Simulation summary

formula & symmetry & system & theory & remark & result & experimental value \\
\hline
HfSiC2 & P3m1 & neutral Si-on-Hf antisite (site 3 of 4), 48 atoms per supercell, pure elements as reference & HSE06 & doubtful: it includes the strain energy of another functional's geometry & formation enthalpy 0.6 eV & - \\
NbCuIn2 & P4/mmm & Ti substituting for Nb, 1 of 8 replaced & GGA-PBEsol & - & ΔE_sub -0.6 eV & - \\
UPS(100) & P4/nmm & 9.3 Å thick film & HISS & - & net magnetization 0.8 μ_B/atom & - \\
Mg4Pt5Al & P4/mmm & Zn substituting for Al, 1 of 4 replaced & HSE06 & - & ΔE_sub 0.9 eV & - \\
perovskite NaFeF3(100) & - & 8.5 Å thick film & HSE06 & - & net magnetization 0.8 μ_B/atom & - \\
Li2SiO3 & Cmc2_1 & - & rigid-ion Morse (force field) & - & average volume per atom 10 A^3/atom & volume 9.84 Å³/atom (diffraction) \\
NbMo3 & P4/mmm & Hf substituting for Nb, 1 of 8 replaced & r²SCAN & - & ΔE_sub 0.2 eV & - \\
L12 Pd3Sn & Pm-3m & Ru substituting for Sn, 1 in 8 & revPBE0 & doubtful: the moment doesn't fit the electron count, so bands are partly filled on this k-mesh & calculated occupied-unoccupied gap 0.000 eV; net spin magnetic moment per cell 2.75 Bohr magnetons; highest spin magnetic moment among all atomic sites 2.633 Bohr magnetons & - \\
Nb3V2N5 & P-6m2 & - & HSE12s & - & DOS within ~0.4 eV of EF 0.074 states/eV per atom & - \\
GeSi3C & Cm & neutral vacancy on the Ge sublattice (next to 3 C and 1 Si), 40 atoms per supercell, pure elements as reference & HSE06 & doubtful: it includes the strain energy of another functional's geometry & formation enthalpy 4.0 eV & - \\
Cd5HgSe4Te2 & Cm & neutral vacancy on the Te sublattice (next to 3 Cd and 1 Hg), 36 atoms per supercell, pure elements as reference & PET-OMAD-S (machine-learned potential) & - & formation enthalpy 1.7 eV & - \\
Sr2GdRuO6 & P21/c & neutral Sr-on-Ru antisite, 40-atom cell, from the pure elements & HSE06 & not the ground state; doubtful: it includes the strain energy of another functional's geometry & formation enthalpy 4.6 eV & - \\
Sr2GeS4 & P2_1/m & Pb substituting for Sr (site 2 of 2), 1 of 8 replaced & r²SCAN & - & ΔE_sub 3.8 eV & - \\
C40 NbGe2 & - & - & r²SCAN & - & lattice constant a 4.980 Å; unit cell dimension c 6.773 Å; calculated density 8.155 g/cm³; avg. NN distance rNN 2.669 Å; shortest interatomic distance d_min 2.661 Å & a = 4.965, c = 6.783 Å (X-ray diffraction), density 8.295 g/cm³ (CrSi2 type, X-ray density) \\
BaYF5 & P4/mmm & neutral Y vacancy, 28-atom cell, from the pure elements & r²SCAN & - & formation enthalpy 20.7 eV & - \\
Cs4AgI3 & Cmmm & Zn substituting for Ag, 1 of 4 replaced & r²SCAN & doubtful: two programs disagree under PBEsol & highest spin magnetic moment among all atomic sites 0.359 Bohr magnetons & - \\
TiGeTe6 & C2/m & 2D sheet, 1 monolayer & HSEsol+SOC & - & EA 4.3 eV & - \\
Cs5AuAsP & R3m & - & PET-OMAD-S (machine-learned potential) & - & average volume per atom 37 A^3/atom & - \\
Gd2CuPtAl8Ge4 & C2/m & - & HSE06 & - & net magnetization 0.9 μ_B/atom & - \\
LaCu2O4 & I41/a & neutral He interstitial, 28-atom cell & HSE06 & - & net spin magnetic moment per cell 4 Bohr magnetons & - \\
LaIn2ScO6 & P1 & - & r²SCAN & - & ΔH_mix relative to In3ScO6 (R-3) and La3ScO6 (R-3) 39.85 meV atom⁻¹ & - \\
Ba3LaFe2O9 & P-3m1 & neutral Ba vacancy (12-fold site), 30-atom cell & MS0 & - & DOS within ~0.4 eV of EF 0.215 states/eV per atom; spin polarization P close to the Fermi level -84.25 %; net spin magnetic moment per cell 12 Bohr magnetons; highest spin magnetic moment among all atomic sites 2.307 Bohr magnetons & - \\
PdAu2Sn2Sb2(110) & C2/m & 11.8 Å thick film & PET-OMat-S (machine-learned potential) & - & surface energy 0.5 J/m² & - \\
Co2Ni3Cu2(100) & I4mm & 6.1 Å thick film & r²SCAN & - & DOS within ~0.2 eV of EF 0.759 states/eV per atom; spin polarization P close to the Fermi level -58.78 %; highest spin magnetic moment among all atomic sites 2.115 Bohr magnetons & - \\